CoP [#187] by DFT (LDA) → formation enthalpy -0.51 eV per atom [experiment: CoP (rhomb, Pnma): formation enthalpy -125.5 kJ/mol, or -0.6504 eV/atom (298 K)]
BrK [#221] by DFT-PBE (remark: without LO-TO splitting) → highest optical phonon frequency at Γ 76 cm⁻¹ [experiment: BrK (Fm-3m): highest zone-centre phonon 115 cm⁻¹ (film, far-infrared transmission)]